LDA gives t-HfO2 (+3% axial strain in the [100] direction) a volume of 11 Å³/atom. When unstrained HfO2 (P21/c) is measured, the volume is 11.53 Å³/atom (diffraction).

PBEsol predicts that Bi2O2Se [#139] (-3% axial strain in the [001] direction) has a volume of 18 Å³/atom. As measured, unstrained Bi2O2Se (I4/mmm) has a volume of 18.49 Å³/atom (diffraction).

MACE-MPA-0 (machine-learned potential) gives AuAgSc2 [#225] a volume of 20 Å³/atom.

PBEsol predicts that PrNi2B2C [#139] ((110) in-plane biaxial strain of +1.2%) has a volume of 11 Å³/atom.

PET-OMat-S (machine-learned potential) gives natisite-type Li2TiSiO5 ((001) in-plane biaxial strain of +1.5%) a volume of 11 Å³/atom.

PBEsol gives PtNiGeSi [#31] (+1.5% axial strain in the [010] direction) a volume of 14 Å³/atom.

PBEsol gives GeSi5 [P3m1] a volume of 20 Å³/atom.

PBEsol predicts that MgZnAsBr [#160] has a volume of 27 Å³/atom.

rev-vdW-DF2 predicts that ordered MoS0.5Se1.5 [#156] has a volume of 20 Å³/atom.

r2SCAN gives L1₁-ordered PtCu ((0001) in-plane biaxial strain of -1%) a volume of 13 Å³/atom.

MACE-MPA-0+D3(BJ) (machine-learned potential) gives WSSe [#164] a volume of 19 Å³/atom.

PBE gives PdCr2C2 [#71] a volume of 10 Å³/atom.